Calculations on yttrium scandium aluminum nitride (Y₂ScAlN₄) (R3m, rhombohedral) (+4.5% shear strain between [1-100] and [11-20]) with DFT-PBEsol yield an energy relative to the unstrained cell of 8.036 meV/atom and a shear stress of 4.779 GPa.

Calculations on HoNi3Ga7 (R-3c) with DFT-PBE yield a formation energy of -0.41 eV/atom.

Calculations on V2NbMoO8 (Cmmm) (+2% biaxial strain in the (100) plane) with DFT-PBE yield a density of states within about 0.4 eV of the Fermi level of 0.525 states/eV per atom, a spin polarisation near the Fermi level of 69.30 %, a largest spin moment on one atom of 1.525 μB, an energy relative to the unstrained cell of 11.11 meV/atom and a mean in-plane stress, positive in tension of 8.031 GPa.

Experimentally, unstrained GaN (P63mc) has a volume of 11.52 Å³/atom (diffraction). Calculations on rock-salt GaN (Fm-3m, cubic) (-4.5% biaxial strain in the (001) plane) with PBE+D2 yield a volume of 9.2 Å³/atom.

With LAK, we obtain for Mo₃Ir₃Ge₂Si (P-6, hexagonal) a calculated band gap of 0.00 eV.

Calculations on intermetallic Al₃AgSn (Cm, monoclinic) (at 5 GPa) with DFT-PBEsol yield a lattice constant a of 5.113 Å, a lattice constant b of 2.994 Å, a lattice constant c of 11.51 Å, a density of 5.838 g/cm³, a mean distance to the nearest neighbour of 2.768 Å and a shortest distance from Al to its first shell of neighbours of 2.692 Å.

Measurements on GaSb (F-43m) find a shear modulus of 35.4 GPa (zincblende, isotropic polycrystal average), a Young's modulus of 85 GPa (polycrystal, 298 K), a C11 of 88.5 GPa (cubic, 298 K), a C12 of 40.33 GPa (single crystal, 293 K, ultrasonic), a C44 of 43.16 GPa (single crystal, 298 K) and a Poisson's ratio of 0.31 (zincblende). With DFT (LDA), we obtain for zinc-blende GaSb (F-43m, cubic) a shear modulus (Hill average) of 32.82 GPa, a Young's modulus (Hill average) of 82.06 GPa, an elastic constant C11 of 85.31 GPa, an elastic constant C12 of 39.50 GPa, an elastic constant C44 of 41.75 GPa and a Poisson's ratio (Hill average) of 0.250.

As measured, GeTe (R3m) has a shear modulus of 20 GPa (resonant ultrasound spectroscopy at room temperature), a Young's modulus of 50.9 GPa (resonant ultrasound spectroscopy at room temperature) and a Poisson's ratio of 0.27 (resonant ultrasound spectroscopy at room temperature). With DFT (LDA), we obtain for cubic GeTe (Fm-3m) a shear modulus (Hill average) of 48.06 GPa, a Young's modulus (Hill average) of 112.8 GPa, an elastic constant C11 of 177.1 GPa, an elastic constant C12 of -2.09 GPa, an elastic constant C44 of 30.82 GPa and a Poisson's ratio (Hill average) of 0.174.

With DFT-PBEsol, we obtain for intermetallic PbSn (R-3m, rhombohedral) a volume of 28.3 Å³/atom.

With DFT-r2SCAN, we obtain for antiperovskite Ca₃PbO (Pm-3m, cubic) (+2% uniaxial strain along [110], other dimensions held) (remark: doubtful: the gap is so narrow that the bands may be crossed or inverted) a calculated band gap of 0.14 eV.

Calculations on nickel germanide (Ni₅Ge₃) (C2/c, monoclinic) (at 20 GPa) with DFT-PBEsol yield a density of states within about 0.4 eV of the Fermi level of 0.485 states/eV per atom.

Calculations on titanium chromium germanide (TiCr₂Ge₆) (C222, orthorhombic) (-4.5% biaxial strain in the (001) plane) with DFT-PBE (remark: doubtful) yield a density of states within about 0.2 eV of the Fermi level of 0.333 states/eV per atom and a spin polarisation near the Fermi level of -38.38 %.

Calculations on SiGeO₄ (Cmmm, orthorhombic) with SCAN yield a formation energy of -2.38 eV/atom.

When unstrained CaF2 (fluorite, Fm-3m) is measured, the highest zone-centre phonon is 320 cm⁻¹ (Raman spectroscopy). Calculations on calcium fluoride (CaF₂) (Fm-3m, cubic) (-1% uniaxial strain along [001]) with MACE-MPA-0 (machine-learned potential) (remark: without LO-TO splitting) yield a highest zone-center phonon frequency of 299 cm-1.

Calculations on barium strontium titanium oxide (Ba₂SrTi₃O₉) (Cmmm, orthorhombic) (at 12 GPa) with CHGNet 0.3.0 (machine-learned potential) yield a volume of 12.1 Å³/atom.

Calculations on indium gold sulfide (InAuS₃) (C2/c, monoclinic) (+2.4% biaxial strain in the (100) plane, other dimensions held) with DFT-PBEsol yield a hole mass (harmonic mean over directions) of 1.301 m_e.